{"formula": "HfSn3Se8", "sg": "R-3m", "xc": "DFT (PBEsol)", "volume [Å³/atom]": 26}
{"formula": "Li2Cu2TiS4", "sg": "I-42m", "case": "(1,1) superlattice", "xc": "PBE+rVV10L", "volume [Å³/atom]": 18}
{"formula": "TiPtGe2", "sg": "Pmn2_1", "xc": "LAK", "E_form [eV per atom]": -0.4}
{"formula": "Bi2Se2Te", "case": "nanosheet, 2L, parallel, top-layer Se over bottom-layer Te", "xc": "vdW-DF-cx", "theoretical minimum direct energy gap [eV]": 0.745}
{"formula": "GeSSe", "case": "sheet, two layers, parallel, Se over Ge", "xc": "HSE03", "remark": "doubtful: the gap is so narrow that the bands may be crossed or inverted", "theoretical minimum direct energy gap [eV]": 0.814}
{"formula": "hexagonal FeTe", "sg": "P6_3/mmc", "xc": "DFT (PBEsol)", "magnetic moment per atom [μB/atom]": 0.7}
{"formula": "ordered AlP0.5As0.5", "sg": "R3m", "xc": "DFT (PBEsol)", "E_form [eV per atom]": -0.5}
{"formula": "NbMoTiVSi4", "sg": "Pmm2", "case": "(1,1) superlattice", "xc": "DFT (PBE)", "remark": "doubtful: it includes the strain energy of another functional's geometry", "E_form [eV per atom]": -0.3}
{"formula": "ordered Mo0.5W0.5AlN2", "sg": "P3m1", "case": "(1,1) superlattice", "xc": "DFT-LDA", "volume [Å³/atom]": 11}
{"formula": "LaLuTa2O8", "sg": "C2", "case": "(1,1) superlattice", "xc": "DFT (PBE)", "density [g/cc]": 8.548, "mean nearest-neighbor separation [Å]": 1.984, "a-axis lattice constant [Å]": 7.103, "length of lattice vector b [Å]": 11.21, "c-axis lattice parameter [Å]": 5.124, "∠(a, c) of the conventional cell [deg]": 130.1}
{"formula": "NbWAlC", "sg": "P63mc", "xc": "DFT (r2SCAN)", "E_form [eV per atom]": -0.3}
{"formula": "ordered In0.5Ga0.5As0.5P0.5", "sg": "Pmm2", "case": "(1,1) superlattice", "xc": "DFT (PBEsol)", "average bond length from P to its 4 closest atoms [Å]": 2.470}
{"formula": "Au2CuPdIn3Sn", "sg": "Pm", "case": "(2,2) superlattice", "xc": "PET-OMAD-S (machine-learned potential)", "GH [GPa]": 14.45, "E_Hill [GPa]": 41.05}
{"formula": "IrPt", "sg": "P-6m2", "case": "1 + 1 superlattice", "xc": "DFT (PBE)", "DOS near EF (about ±0.4 eV) [states/eV per atom]": 1.636}
{"formula": "tetragonal PbTiO3", "xc": "DFT (PBE)", "density [g/cc]": 7.149, "mean nearest-neighbor separation [Å]": 1.990, "a-axis lattice constant [Å]": 3.840, "c-axis lattice parameter [Å]": 4.773, "average bond length from Pb to its 12 closest atoms [Å]": 2.929, "measured": "density = 7.94 g/cm³ (tetragonal, calculated from crystal structure), a = 3.904, c = 4.151 Å (tetragonal)"}
{"formula": "ordered Ta0.5Nb0.5WCN", "sg": "Pm", "case": "(2,2) superlattice", "xc": "PET-OMAD-S (machine-learned potential)", "GH [GPa]": 218.9, "E_Hill [GPa]": 539.7, "Voigt-Reuss-Hill Poisson ratio ν_VRH": 0.233, "longitudinal wave velocity of the polycrystalline aggregate [km/s]": 6.771, "isotropic aggregate VS [km/s]": 3.994, "Debye temperature from elastic wave velocities [K]": 601.9}
{"formula": "GaCBr", "case": "nanosheet, 2L, parallel, top-layer Br over bottom-layer C", "xc": "PBE+D3(BJ)", "remark": "doubtful", "DOS near EF (about ±0.2 eV) [states/eV per atom]": 0.135}
{"formula": "Co4AgAuZn2", "sg": "P2/m", "case": "(1,1) superlattice", "xc": "DFT-LDA", "DOS near EF (about ±0.4 eV) [states/eV per atom]": 1.124, "spin polarization near the Fermi level [%]": -56.99, "largest on-site spin moment [Bohr magnetons]": 1.346}
{"formula": "Sc4AlInN6", "sg": "Pmmm", "case": "1 + 1 superlattice", "xc": "DFT (PBE)", "remark": "doubtful", "average electron effective mass [m_0]": 0.37}
{"formula": "YNbO4", "sg": "P21", "xc": "PW91", "theoretical band gap Eg [eV]": 2.9, "measured": "YNbO4 (C2/c): band gap = 4.1 eV (powder, absorption edge and luminescence excitation)"}
{"formula": "ordered In0.5Al0.5P", "sg": "P-4m2", "xc": "GFN1-xTB (tight binding)", "volume [Å³/atom]": 24}
{"formula": "In2SeS", "case": "sheet, two layers, parallel, Se over a hollow", "xc": "DFT-LDA", "remark": "doubtful", "electron affinity χ [eV]": 5.2}
{"formula": "ordered Sn0.5Ge0.5Se0.5S0.5", "sg": "Pm", "case": "(1,1) superlattice", "xc": "hybrid DFT (HSE06)", "remark": "doubtful: the step to a band edge, which was taken from another method's bands, may not hold here", "theoretical band gap Eg [eV]": 0.2}
{"formula": "HfSe2", "case": "nanosheet", "xc": "optB86b-vdW", "theoretical band gap Eg [eV]": 0.9}